Computed values

PET-OMat-S (machine-learned potential) predicts that the chromium titanium niobium nitride CrTiNbN3 (No. 156) ((0001) in-plane biaxial strain of -2%) has an energy relative to the unstrained cell of 8.084 meV/atom and a mean in-plane stress, positive in tension of -6.534 GPa.
SevenNet-0 (machine-learned potential) gives ordered Hf0.75Zr0.25S2 (No. 111) a volume of 20.5 Å³/atom.
In experiments on CdI2 (phase not stated), the bulk modulus is 17.4 GPa. rVV10 gives cadmium(II) iodide (No. 166) a bulk modulus of 20 GPa.
TPSS predicts that SnPBr (No. 156) has a computed band gap of 0.72 eV.
Experiment gives Hg2GeSe4 (I-4) a band gap of 1.17 eV (powder, UV-vis diffuse reflectance). DFT-LDA predicts that Hg2GeSe4 (No. 5) has a computed band gap of 0.24 eV.
r2SCAN meta-GGA gives lutetium nickel borocarbide (No. 139) ((110) in-plane biaxial strain of -0.5%) a density of states within about 0.2 eV of the Fermi level of 0.470 states/eV per atom, an energy relative to the unstrained cell of 0.766 meV/atom and a mean in-plane stress, positive in tension of -2.133 GPa.
rigid-ion Morse (force field) gives the barium titanium tin oxide Ba2TiSnO6 (No. 123) ((001) in-plane biaxial strain of +1%) a volume of 13.6 Å³/atom.
DFT (PBEsol) predicts that ordered PbTi0.5Hf0.5O3 (No. 38) has a formation energy of -2.53 eV/atom.